Computed values

According to PBE, YBi₂O₄Cl in P4/mmm (+1.5% [001] uniaxial strain) has a lattice parameter along the a axis of 3.890 angstrom, a unit cell dimension c of 9.221 angstrom, a density of 7.216 g/cm^3, an average nearest-neighbor distance ⟨d_NN⟩ of 2.419 angstrom, a minimum first-shell distance around Bi of 2.251 angstrom and a longest Bi–neighbour distance in the first coordination sphere of 2.251 angstrom. In experiments on unstrained YBi2O4Cl (P4/mmm), a = 3.849, c = 8.885 Å (powder X-ray diffraction).